KZnP (P6$_{3}$/mmc, no. 194) by PBEsol, with HSE06's band energies -> weighted electron mobility μ(m*$_{DOS}$/m$_{e}$)^(3/2) 38 cm² V⁻¹ s⁻¹, mobility of electrons along the unique axis c of a uniaxial crystal 250 cm² V⁻¹ s⁻¹
GdRuSn (P4/nmm, no. 129) by phonons alone in PBEsol, with the spins held in order, at 300 K -> electron MFP for e-ph scattering ℓ$_{e}$-ph(300 K) 3.5 nm, resistivity due to electron-phonon scattering at 300 K 73.81 uOhm cm
Cu$_{2}$VO$_{3}$(AsO$_{4}$) (Cm, no. 8) by r2SCAN+U -> magnetic moment 0.00 Bohr magnetons per atom
NaZn2GaTe4 (I-42m) by r²SCAN -> volume per atom 31.4 Å^3/atom
Y$_{3}$MoO$_{6}$ (R-3, no. 148) by HSE -> magnetic moment 0.00 Bohr magnetons per atom
Sr$_{3}$SbBO$_{3}$ (P6$_{3}$/mmc, no. 194) by Boltzmann equation in r2SCAN+rVV10 -> coherence fraction κ$_{C}$/(κ$_{P}$ + κ$_{C}$) at 300 K from r2SCAN BTE calculations 4.13 %, r2SCAN Boltzmann-transport lattice thermal conductivity anisotropy (highest/lowest direction) at 300 K 1.05, 300 K lattice thermal conductivity (LTC) in the lowest-κ direction from r2SCAN Boltzmann transport calculations 3.18 W/m-K, average relative linewidth ⟨Γ/ω⟩ at 300 K from the r2SCAN phonon Boltzmann equation 1.87 %, orientation-averaged phonon thermal conductivity at 300 K from r²SCAN Boltzmann transport calculations 3.28 W/m-K
CuCrTe$_{2}$ (R3m, no. 160) by r²SCAN (remark: with spin-orbit coupling) -> formation energy with respect to competing phases 51 meV/atom
sulvanite-type Cu$_{3}$TaS$_{4}$ (P-43m, no. 215), temperature: 300, mass of: Cu, mass: 32.0 by Boltzmann equation in r2SCAN, with Cu's mass set to 32 -> share of κ$_{lat}$ due to interband phonon tunnelling at 300 K (r2SCAN, Boltzmann equation, mass substitution on one element) 2.22 %, Γ$_{4ph}$/Γ$_{total}$ of heat-carrying phonons at 300 K (r2SCAN, BTE, mass of one element changed) 10.3 %, Λ$_{50}$ at 300 K (phonon BTE, r2SCAN, mass of one element changed) 41.9 nm, a-axis lattice thermal conductivity κ$_{lat}$ at 300 K with mass substitution on one element (r2SCAN, phonon BTE) 6.10 W/m-K, r2SCAN lattice thermal conductivity κ$_{lat}$ in the b direction at 300 K from the Boltzmann transport equation with one element's mass altered 6.10 W/m-K, κ$_{ph}$ ∥ c (300 K, phonon BTE, DFT-r2SCAN, modified mass for one element) 6.10 W/m-K
NbRuSi (Ima2, no. 46) by r²SCAN -> magnetic moment 0.00 Bohr magnetons per atom
Mg$_{3}$Te$_{2}$Se (Cmc2$_{1}$, no. 36) by HSE -> calculated minimum vertical gap between the valence and conduction bands 3.37 eV, calculated band gap with SOC 3.14 eV
Sc6Al2C (Fm-3m) by r²SCAN -> shear modulus 57 GPa, E 138 GPa
Fe$_{13}$Pb$_{2}$ (P-1, no. 2) by r²SCAN -> E$_{p}$,mid/E$_{p}$,max of the three principal plasma energies 0.94, solar absorptance of a flat surface 37 %, daylight transmittance at a film thickness of 200 nm 0.00 %, −Re(ε)/Im(ε) at a wavelength of 555 nm 0.13, optical reflectance for 555 nm light 53 %, polarised reflectance contrast ΔR at 555 nm 2 points
MgZrO$_{3}$ (R-3, no. 148), temperature: 300 by r²SCAN -> lattice thermal conductivity along [001] at 300 K obtained by solving the BTE with r2SCAN force constants 9.25 W/m-K
CdAlSbTe (R3m, no. 160) by HSEsol -> calculated minimum vertical gap between the valence and conduction bands 1.71 eV, calculated band gap with SOC 1.45 eV, theoretical density 5.18 g/cm³, formation energy with respect to competing phases 22 meV/atom
SrMgCr(PO$_{4}$)$_{2}$ (P-1, no. 2) by r2SCAN+U -> thermal-conductivity-weighted median phonon mean free path Λ$_{50}$ at 300 K (Boltzmann transport, r2SCAN with Hubbard U) 13.7 nm, relative weight of four-phonon processes in the scattering of heat-conducting phonons at 300 K (r2SCAN+U Boltzmann transport) 22.2 %
Mg3ZnS4 (P-43m) by Boltzmann equation in r2SCAN+rVV10 -> r2SCAN Boltzmann-transport lattice thermal conductivity anisotropy (highest/lowest direction) at 300 K 1.00, 300 K lattice thermal conductivity (LTC) in the lowest-κ direction from r2SCAN Boltzmann transport calculations 17.44 W/m-K, mean relative phonon linewidth at 300 K (dispersion-corrected r2SCAN) 0.8 %, orientation-averaged phonon thermal conductivity at 300 K from r²SCAN Boltzmann transport calculations 17.44 W/m-K
Na$_{2}$H$_{4}$Te$_{2}$O$_{7}$ (P-1, no. 2) by the Bethe-Salpeter equation for an X-ray absorption spectrum (on r2SCAN's bands) (remark: at one of O's 7 sites) -> σ$_{abs}$ at the first O K-edge XAS peak (BSE) 2.25 Mb
YHg (Pm-3m, no. 221) by r²SCAN -> ρ$_{ph}$(300 K) along the best-conducting direction (r2SCAN) 32.14 uOhm cm, resistivity anisotropy ρ$_{max}$/ρ$_{min}$ (r2SCAN) 1.00, electrical resistivity due to phonon scattering at 77 K, calculated with Ziman's formula and the r2SCAN functional 7.14 uOhm cm, temperature coefficient of the phonon-limited resistivity at 300 K in r2SCAN 0.341 % per K, Drude mean free time of electrons at 300 K from the r2SCAN functional 6.4 fs, intraband plasma energy at the r2SCAN level 4.87 eV
Ta$_{3}$Ga$_{2}$ (P4/mbm, no. 127) by the Boltzmann equation for a metal (r2SCAN, scaled by Ziman's formula, with PBEsol's spin-orbit correction) -> Ziman resistivity ρ$_{e}$-ph at T = 77 K (r²SCAN plus SOC correction, if any) 3.13 uOhm cm
Y$_{3}$Mg$_{2}$Ru (P4/mmm, no. 123) by phonons alone in PBEsol, at 300 K -> electron mean free path at 300 K 5.4 nm
CoSb$_{3}$ skutterudite, temperature: 300 by Boltzmann equation in PET-MAD, on a structure that the potential relaxed and DFT didn't -> mean lattice thermal conductivity κ$_{L}$ at 300 K (BTE, machine learning potential) 11.39 W/m-K, lattice thermal conductivity along the most conductive direction at 300 K from the Boltzmann transport equation with a machine-learned potential 11.39 W/m-K, MLIP-BTE phonon thermal conductivity at 300 K, minimised over all directions 11.39 W/m-K, ratio of largest to smallest principal lattice thermal conductivity at 300 K from the phonon Boltzmann equation with a machine-learnt potential 1.00, direction-averaged LTC in the isotopically pure limit at 300 K (MLP-based phonon BTE) 11.49 W/m-K, phonon ⟨Γ/ω⟩ at 300 K (MLIP, BTE) 0.43 %; vs experiment: thermal conductivity 10 W/(m K) (300 K)
Cu$_{2}$MoO$_{5}$ (C2/m, no. 12) by r2SCAN+U -> shear modulus 23 GPa, E 62 GPa
Ni$_{2}$SiO$_{4}$ spinel by r2SCAN+U with independent particles and r2SCAN+U's gap -> Abbe number 26.8, ion-clamped dielectric constant within the independent-particle approximation (IPA) 3.90, abs. coeff. (589 nm) 0.00 per μm, photovoltaic efficiency limit for an absorber thickness of 50 nm 0.0 %
ZrMoN (P4/nmm, no. 129), (001) surface by r²SCAN -> surface energy 1.48 J m-2
LaBiO$_{3}$ (R3c, no. 161) by r²SCAN -> volume per atom 17.1 Å^3/atom
Lu$_{4}$Zr$_{3}$O$_{12}$ (P-1, no. 2), (01-2) surface by r²SCAN -> surface energy 1.07 J m-2
NaTlTe (P4/nmm) by phonons at Γ and the response to a field (r2SCAN+rVV10) -> AMSET input static dielectric constant ε$_{0}$ 20.3, effective polar phonon frequency in energy units 12 meV
CuNbO$_{3}$F (P-1, no. 2) by Boltzmann equation in the hybrid HSE06 (remark: without scattering by spins) -> ratio of largest to smallest principal lattice thermal conductivity at 300 K from the phonon Boltzmann equation at the HSE06 level 2.39, min. principal κ$_{L}$ (300 K, BTE, HSE06) 4.00 W/m-K, average lattice thermal conductivity at 300 K from the Boltzmann transport equation (HSE06) 7.50 W/m-K
double perovskite Ca$_{2}$ScSbO$_{6}$ by r²SCAN -> clamped-ion permittivity ε$_{∞}$ computed with the r2SCAN functional 3.89
HgZn3Te4 (Pmn21) by r2SCAN+rVV10 -> formation energy -0.43 eV/atom
KB$_{6}$ (Pm-3m, no. 221) by r²SCAN -> polarised reflectance contrast ΔR at 800 nm 0 points
Nd3Ni2Ge2 (Pbcm) by r²SCAN -> volume per atom 21.1 Å^3/atom